First-principles data

According to HSE, K substituting for Cs (site 2 of 2) in Cs3As2Cl9 [P-3m1] (16.7% K) has a theoretical maximum bandgap in the neighbourhood of the Fermi energy of 3.434 eV and a theoretical E_gap (HOMO-LUMO) of 3.434 eV.
According to r²SCAN, a neutral Pd vacancy (10-fold site) in Pd7ZnAs2Te2 [I4/mmm] (24-atom cell, from the pure elements) has an energy of formation of 1.58 eV.
At the HSE level, indium-site lead in ScZr9In2 [P4/mmm] (site fraction 1/4) shows a substitutional energy of 0.16 eV.
At the GGA-PBEsol level, zinc-site platinum in zinc metasilicate ilmenite (Pt doping level: 7.14%) shows a total spin moment ms of the cell of 2 Bohr magnetons and a maximum local spin moment of 1.193 Bohr magnetons.
According to r²SCAN, the neutral hydrogen interstitial in ordered KNaS0.5Se0.5 [P4mm] (24-site supercell) has a max. displacement of host atoms of 0.138 Å.
According to optPBE-vdW, a neutral calcium monovacancy in Ca2NiAgC [P4/mmm] (30-site supercell) has a D(E) averaged from about 0.4 eV below to about 0.4 eV above EF of 0.386 states/eV per atom.
According to MACE-MPA-0 (machine-learned potential), the (1 0 0) face of iridium diboride [Pmmn] (film thickness 7.8 Å) has a surface energy γ of 1.93 J/m^2.
At the B1WC level, ordered PbSe0.25Te0.5S0.25 [Cmmm] shows a theoretical Eg of 0.66 eV.
According to r²SCAN, a neutral antimony antisite on the tellurium site (site 1 of 2) in Y6Si2SbTe3 [P-1] (36-site supercell, all Δμ = 0 relative to the elemental phases) has an energy of formation of 0.67 eV.
When bulk TeO2 (alpha-TeO2 (paratellurite), P41212) is measured, the smallest direct gap is 3.79 eV (powder, diffuse reflectance spectroscopy). According to HSE, the (101) surface of alpha-TeO2 [P41212] (8.1 Å film) has a theoretical lowest direct band-gap energy E_dir of 3.436 eV.
At the HSE level, the (0 0 1) face of FePd3Cu [Cmcm] (film thickness 7.7 Å) (remark: doubtful: the cells may be in different spin or electronic states, so their differences needn't come from the stated change) shows a workfunction of 4.70 eV.
At the PET-OMat-S (machine-learned potential) level, the (1 0 0) face of ScMn2Al5 [I4/mmm] (film thickness 9.8 Å) shows a surface energy γ of 1.57 J/m^2.
At the rVV10 level, a sheet of Na2H6PtO6 [P-3] (2 monolayers) shows an ionization energy of 4.93 eV.
According to PET-OMat-S (machine-learned potential), ordered GaSb0.25P0.75 [P63mc] has a ΔHf of -0.31 eV/atom.
As measured, undoped Cu2HgGeS4 (high-temperature orthorhombic, Pmn21) has a band gap of 1.6 eV. At the r²SCAN level, mercury-site cobalt in stannite-type Cu2HgGeS4 (site fraction 1/4) shows a theoretical maximum bandgap in the neighbourhood of the Fermi energy of 0.506 eV and a theoretical E_gap (HOMO-LUMO) of 0.506 eV.
According to r2SCAN+D3(BJ), a sheet of Mo5S6Se4 [Cm] (2 layers) has an ionization energy of 5.49 eV.
At the r²SCAN level, YAu2Al3 [P6/mmm] shows a D(E) averaged from about 0.4 eV below to about 0.4 eV above EF of 0.263 states/eV per atom.
At the GGA-PBEsol level, a neutral Sb-on-As antisite in In7As2Sb5 [C2/m] (42-atom cell, from the pure elements) shows an energy of formation of 0.17 eV.
At the GGA-PBEsol level, ordered Cu2MgSi0.5Ge0.5Se4 [Amm2] shows a CBM effective mass of 0.07 m0.
At the GGA-PBEsol level, the (1 0 0) face of Ni5In [Cmmm] (film thickness 5.5 Å) shows a surface energy γ of 2.13 J/m^2.
At the r²SCAN level, Au2GeSb [R-3m] shows a ΔHf of 0.07 eV/atom.
According to r²SCAN, Ti5TaAl6 [Cmmm] has a unit-cell edge length a of 5.618 Å, a b-axis length of 8.150 Å and a length of lattice vector c of 8.448 Å.
At the GGA-PBEsol level, potassium-site barium (8-fold site) in K2As3 [Fmmm] (site fraction 1/12) shows a substitutional energy of -0.79 eV.
At the r²SCAN level, a neutral Mg-on-Sc antisite in MgSc2InN [P4/mmm] (30-atom cell) shows a D(E) averaged from about 0.4 eV below to about 0.4 eV above EF of 0.249 states/eV per atom.
At the GGA-PBEsol level, the (100) surface of Sr2CuFeO3S [P4/nmm] (3.8 Å film) (remark: doubtful: a reported test of magnetic order or of stability may not show what is said of it) shows a theoretical Eg of 0.00 eV.
According to r²SCAN, the (1 1 0) face of Ba2Ir3O8 [C2/m] (film thickness 16.7 Å) has a mean nearest-neighbour distance of 2.064 Å, a slab thickness d between the centres of the outermost atoms of 15.55 Å and a shortest interatomic distance d_min of 1.803 Å.
According to GGA-PBEsol, lead-site antimony (9-fold site) in Sr5Pb3F [Fmmm] (site fraction 1/12) has a D(E) averaged from about 0.4 eV below to about 0.4 eV above EF of 0.531 states/eV per atom.
According to HSE, Be4SO3 [Imma] has a crystal density of 2.704 g/cc, a mean nearest-neighbour distance of 1.689 Å, a unit-cell edge length a of 5.738 Å, a b-axis length of 6.823 Å, a length of lattice vector c of 7.286 Å and a mean O–neighbor distance (4 nearest neighbors) of 1.706 Å.
At the r2SCAN+rVV10 level, a neutral C vacancy in CaCoC2O6 [R-3] (40-atom cell) (remark: doubtful: the moment doesn't fit the electron count, so bands are partly filled on this k-mesh) shows a theoretical maximum bandgap in the neighbourhood of the Fermi energy of 0.995 eV and a theoretical E_gap (HOMO-LUMO) of 0.000 eV.
According to r²SCAN, ruthenium-site gold (4-fold site) in MgRu6As4 [P-6m2] (site fraction 1/18) has a D(E) averaged from about 0.4 eV below to about 0.4 eV above EF of 0.541 states/eV per atom.
According to r2SCAN+SOC, the (1 1 0) face of Y4RuPt3 [P4/mmm] (film thickness 9.7 Å) (remark: doubtful) has a D(E) averaged from about 0.2 eV below to about 0.2 eV above EF of 0.547 states/eV per atom.
According to rev-vdW-DF2, Ta2PdS6 [C2/m] has a D(E) averaged from about 0.4 eV below to about 0.4 eV above EF of 0.129 states/eV per atom.